Computed values

ZnSnCl6 (zinc tin chloride), 2D slab, fixed ZnGeCl6 cell / DFT-PBEsol (remark: doubtful) / effective mass of electrons 1.48 mₑ
ordered Cd0.5Zn0.5Se (Cm, monoclinic), ε_biax = -2.4% in the (001) plane / HSE06@PBE / calculated VBM–CBM gap 1.77 eV; vs experimental value: unstrained Cd0.5Zn0.5Se (alloy, F-43m): band gap 2.1 eV (experimental value quoted from Adachi's 2009 compilation)
NaNi2 (Fd-3m) / PET-OMat-S (machine-learned potential) (remark: without LO-TO splitting) / highest-frequency Γ mode without LO–TO splitting 293 cm^-1
Cs2NaF3 (cesium sodium fluoride) (P-3m1, trigonal) / DFT-PBEsol / formation energy from the elements -2.60 eV per atom